Calculated properties

## SrBiCuOSe2 (space group P21/m), electrons
r²SCAN with spin–orbit coupling results
remark: The undoped crystal's own electrons and holes change the coefficient by 10 μV/K or more up to 10¹⁹ per cm³ at 900 K, and the second set's often at heavier doping and lower temperature too. Those values hang on the gap, and on giving electrons and holes the same relaxation time. r2SCAN usually makes a gap too narrow. HSE06 gives these bands a gap of 1.40 eV
max. power factor/τ (T = 300 K): 10 ×10¹⁰ W/(m K² s)
max. power factor/τ (T = 600 K): 16 ×10¹⁰ W/(m K² s)
max. power factor/τ (T = 900 K): 19 ×10¹⁰ W/(m K² s)

## Pb<sub>5</sub>Zr<sub>3</sub>Ti<sub>2</sub>O<sub>15</sub> (space group Cm)
DFT (r2SCAN) results
refractive index n for polarisation along θ = 11° from z, φ = 180° from x: 2.356
refractive index n for polarisation along θ = 79° from z, φ = 0° from x: 2.446
n<sub>b</sub>: 2.460
measured: PbZr0.6Ti0.4O3 (alloy, R3m): refractive index 2.45 (film, at 800 nm, ellipsometry)

## BiAsS<sub>3</sub> (space group Pnma)
r²SCAN with spin–orbit coupling results
remark: The undoped crystal's own electrons and holes change the coefficient by 10 μV/K or more up to 10¹⁹ per cm³ at 900 K, and the second set's often at heavier doping and lower temperature too. Those values hang on the gap, and on giving electrons and holes the same relaxation time. r2SCAN usually makes a gap too narrow. HSE06 gives these bands a gap of 1.29 eV
intrinsic σ/τ along the a axis at 600 K: 0.0010 ×10¹⁸ per Ω m s
intrinsic σ/τ along the a axis at 900 K: 0.032 ×10¹⁸ per Ω m s
conductivity-to-relaxation-time ratio (undoped, b direction, 600 K): 0.0030 ×10¹⁸ per Ω m s
conductivity-to-relaxation-time ratio (undoped, b direction, 900 K): 0.099 ×10¹⁸ per Ω m s
relaxation-time-normalized electrical conductivity of the undoped crystal parallel to the c axis at 600 K: 0.00049 ×10¹⁸ per Ω m s
relaxation-time-normalized electrical conductivity of the undoped crystal parallel to the c axis at 900 K: 0.017 ×10¹⁸ per Ω m s

## SrGe(PO<sub>4</sub>)<sub>2</sub> (space group C2/c)
DFT (r2SCAN) results
1D u<sub>rms</sub>(Sr) at 298 K: 0.092 Å
1D u<sub>rms</sub>(Ge) at 298 K: 0.063 Å
1D u<sub>rms</sub>(P) at 298 K: 0.064 Å
1D u<sub>rms</sub>(O) at 298 K: 0.087 Å

## Ni<sub>2</sub>PdO<sub>4</sub> (space group Cmmm)
r²SCAN+U results
dω_max/dP: 1.3 cm-1/GPa
−d ln ω<sub>max</sub>/d ln V: 0.31
minimum Grüneisen coefficient of vibrational modes with wavenumbers of at least 50 cm-1: 0.3
bulk modulus (K): 141 GPa

## Cs<sub>3</sub>As<sub>2</sub>Cl<sub>9</sub> (space group P-3m1), conduction electrons
r²SCAN with spin–orbit coupling results
Seebeck coefficient S at T = 900 K and doping concentration 1e+18 cm⁻³: -711 μV/K
Seebeck coefficient S at T = 900 K and doping concentration 1e+19 cm⁻³: -513 μV/K
Seebeck coefficient S at T = 900 K and doping concentration 1e+20 cm⁻³: -315 μV/K
Seebeck coefficient S at T = 900 K and doping concentration 1e+21 cm⁻³: -120 μV/K

## Nd4Cu2O7 (space group C2/m), electrons
r²SCAN with spin–orbit coupling results
Seebeck coefficient S at T = 900 K and doping concentration 1e+18 cm⁻³: -555 μV/K
Seebeck coefficient S at T = 900 K and doping concentration 1e+19 cm⁻³: -358 μV/K
Seebeck coefficient S at T = 900 K and doping concentration 1e+20 cm⁻³: -179 μV/K
Seebeck coefficient S at T = 900 K and doping concentration 1e+21 cm⁻³: -93 μV/K

## Zr<sub>2</sub>N<sub>2</sub>Se (space group P6<sub>3</sub>/mmc), T = 600 K
DFT (r2SCAN) results
frequency ω at which the normalized cumulative κ<sub>L</sub> reaches 50%: 103 1/cm
frequency ω at which the normalized cumulative κ<sub>L</sub> reaches 90%: 205 1/cm

## Tl2HgSnTe4 (thallium mercury tin telluride) (space group I-42m, #121)
r²SCAN with spin–orbit coupling results
remark: The undoped crystal's own electrons and holes change the coefficient by 10 μV/K or more up to 10¹⁸ per cm³ at 300 K, up to 10¹⁹ at 600 K and up to 10²⁰ at 900 K, and the second set's often at heavier doping and lower temperature too. Those values, of which some even have their sign reversed, hang on the gap, and on giving electrons and holes the same relaxation time. r2SCAN usually makes a gap too narrow. HSE06 gives these bands a gap of 0.38 eV
intrinsic σ/τ along the a axis at 300 K: 0.062 ×10¹⁸ per Ω m s
intrinsic σ/τ along the a axis at 600 K: 0.84 ×10¹⁸ per Ω m s
intrinsic σ/τ along the a axis at 900 K: 2.5 ×10¹⁸ per Ω m s
relaxation-time-normalized electrical conductivity of the undoped crystal parallel to the c axis at 300 K: 0.062 ×10¹⁸ per Ω m s
relaxation-time-normalized electrical conductivity of the undoped crystal parallel to the c axis at 600 K: 0.89 ×10¹⁸ per Ω m s
relaxation-time-normalized electrical conductivity of the undoped crystal parallel to the c axis at 900 K: 2.8 ×10¹⁸ per Ω m s

## Na<sub>4</sub>TiO<sub>4</sub> (space group P-1)
DFT (r2SCAN) results
Ti–O nearest-neighbor distance: 1.81 Å
Na–O nearest-neighbor distance: 2.29 Å

## AgTaO<sub>2</sub>(SeO<sub>3</sub>) (space group Pbcm)
DFT (r2SCAN) results
remark: has imaginary modes; without LO-TO splitting
highest phonon wavenumber at q = 0 (without LO–TO splitting): 1020 1/cm

## KCu2VSe4 (space group Ama2)
DFT (r2SCAN) results
stiffness matrix element C<sub>44</sub>: 9.9 GPa
stiffness matrix element C<sub>55</sub>: 7.1 GPa
stiffness matrix element C<sub>66</sub>: 6.3 GPa